{"formula": "Rh3Ir", "sg": "Pm-3m, cubic", "case": "-1.5% uniaxial strain along [001]", "xc": "hybrid DFT (HSE06)", "calculated band gap [eV]": 0.00}
{"formula": "2H-carborundum", "case": "+4.5% shear strain between [11-20] and [1-100]", "measured": "unstrained SiC (2H, P63mc): band gap 3.2 eV", "xc": "PBEsol+D3(BJ)", "calculated band gap [eV]": 1.88}
{"formula": "ordered PbSe0.2Te0.8", "sg": "C2/m, monoclinic", "case": "+3% biaxial strain in the (010) plane, other dimensions held", "xc": "DFT (LDA)", "energy relative to the unstrained cell [meV/atom]": 20.33, "mean in-plane stress, positive in tension [GPa]": 3.178}
{"formula": "AlPO4", "sg": "Cmmm", "measured": "AlPO4 (phase not stated): optical gap 8.1 eV", "xc": "HSE12", "calculated band gap [eV]": 5.90}
{"formula": "TlPF4", "sg": "C2, monoclinic", "xc": "hybrid DFT (HSE06)", "calculated smallest direct gap [eV]": 5.347}
{"formula": "ordered Mg0.5Zn0.5O", "sg": "P4/nmm, tetragonal", "case": "at 3 GPa", "xc": "PET-OMAD-S (machine-learned potential)", "volume [Å³ per atom]": 9.4}
{"formula": "ZrP", "sg": "R3m", "measured": "ZrP (Fm-3m): volume 18.30 Å³/atom (diffraction)", "xc": "PET-OMat-S (machine-learned potential)", "volume [Å³ per atom]": 18.7}
{"formula": "ordered Mg0.5Cd0.5S0.5Te0.5", "sg": "Pmm2, orthorhombic", "case": "-4.5% biaxial strain in the (001) plane", "xc": "PBEsol on HSE06 bands + spin-orbit coupling", "remark": "doubtful", "electron mobility at 300 K (mean over directions) [cm²/(V s)]": 330.2, "electron mobility at 300 K (in the strained plane, on average) [cm²/(V s)]": 316.9, "electron mobility at 300 K (normal to the strained plane) [cm²/(V s)]": 356.7, "hole mobility at 300 K (mean over directions) [cm²/(V s)]": 32.68, "hole mobility at 300 K (in the strained plane, on average) [cm²/(V s)]": 45.76, "hole mobility at 300 K (normal to the strained plane) [cm²/(V s)]": 6.538}
{"formula": "PtAg2Au", "sg": "P4/mmm", "xc": "DFT (PBEsol)", "remark": "doubtful: the cell and its end members may not have kept one structure", "energy of mixing from PtAg3 and PtAu3 in the Pm-3m structure [meV/atom]": -34.77}
{"formula": "Ta4CoSi", "sg": "I422, tetragonal", "xc": "BLYP", "calculated band gap [eV]": 0.00}
{"formula": "HfZrCO", "sg": "R3m, rhombohedral", "xc": "SevenNet-0 (machine-learned potential)", "bulk modulus [GPa]": 192}
{"formula": "IrB (iridium monoboride)", "sg": "P6_3/mmc, hexagonal", "xc": "r2SCAN+SOC", "density of states within about 0.2 eV of the Fermi level [states/eV per atom]": 0.143}
{"formula": "ZnInGaS4", "sg": "I-4, tetragonal", "xc": "DD-RSH-CAM", "calculated smallest direct gap [eV]": 3.314}
{"formula": "La2Sr2S3OCl2", "sg": "Pm, monoclinic", "xc": "DFT (r2SCAN)", "remark": "doubtful", "hole mass (harmonic mean over directions) [m_e]": 2.890}
{"formula": "Ca2Rh3In", "sg": "R-3m, rhombohedral", "xc": "PET-OMat-S (machine-learned potential)", "formation energy [eV per atom]": -0.46}
{"formula": "PtPbPO6", "sg": "P312, trigonal", "xc": "MACE-MPA-0 (machine-learned potential)", "lowest optical phonon at the zone centre (negative if imaginary) [cm⁻¹]": 61.73}
{"formula": "BeO (beryllium monoxide)", "sg": "P4_2/mnm, tetragonal", "case": "+1% uniaxial strain along [001], other dimensions held", "measured": "unstrained BeO (wurtzite, P63mc): band gap 10.59 eV", "xc": "DFT (PBEsol)", "calculated band gap [eV]": 7.07}
{"formula": "NaCl-type cadmium(II) selenide", "case": "+2% biaxial strain in the (001) plane, other dimensions held", "measured": "unstrained CdSe (P63mc): band gap 1.7 eV (300 K)", "xc": "HSE12", "remark": "doubtful", "calculated band gap [eV]": 0.75}
{"formula": "MgBiO3", "sg": "R-3", "case": "-2% biaxial strain in the (10-10) plane", "xc": "DFT (r2SCAN)", "remark": "without LO-TO splitting", "highest zone-center phonon [cm⁻¹]": 617}
{"formula": "BaPbO3 (barium lead oxide)", "sg": "C2/m, monoclinic", "xc": "DFT (PBEsol)", "formation energy [eV per atom]": -1.70}
{"formula": "K2HgSnSe4", "sg": "I-42m", "case": "at 4 GPa", "measured": "K2HgSnSe4 (tetragonal) at ambient pressure: band gap 2.01 eV", "xc": "hybrid DFT (HSE06)", "calculated band gap [eV]": 2.29}
{"formula": "TaIrRhNi", "sg": "Pmmm, orthorhombic", "xc": "DFT (r2SCAN)", "density of states within about 0.2 eV of the Fermi level [states/eV per atom]": 0.773, "mean Fermi velocity [10⁵ m/s]": 2.906, "Drude plasma energy (mean over directions) [eV]": 4.387, "resistivity times mean free path, ρλ (mean over directions) [10⁻¹⁶ Ω m²]": 10.20}
{"formula": "In2O3 (diindium trioxide)", "sg": "C2/m, monoclinic", "measured": "In2O3 (cubic bixbyite, Ia-3): highest zone-centre phonon 636.2 cm⁻¹ (single crystal, 10 K, Raman spectroscopy)", "xc": "DFT (PBEsol)", "remark": "without LO-TO splitting", "highest zone-center phonon [cm⁻¹]": 627}
{"formula": "Sc2AlN3", "sg": "I4/mmm, tetragonal", "xc": "PBE0-1/3", "calculated band gap [eV]": 2.68}